{"formula": "Mn3SnC", "sg": "Pm-3m", "xc": "PW91", "magnetic moment per atom [μB per atom]": 0.64, "experiment": "saturation moment per atom 0.234 μB (cubic antiperovskite, powder, 5 K, SQUID magnetization)"}
{"formula": "half-Heusler LuPtBi", "xc": "rev-vdW-DF2", "theoretical band gap Eg [eV]": 0.00}
{"formula": "Sc2FeO3S", "sg": "P-6m2", "case": "magnetic moments reversed on every other (10-10) plane", "xc": "GGA-PBE", "remark": "doubtful: it includes the strain energy of another functional's geometry", "energy relative to the ferromagnetically initialized state [meV per Fe atom]": -227.1}
{"formula": "WSnS2Te2", "sg": "Imm2", "xc": "LAK", "mean atomic volume [Å^3/atom]": 30.5}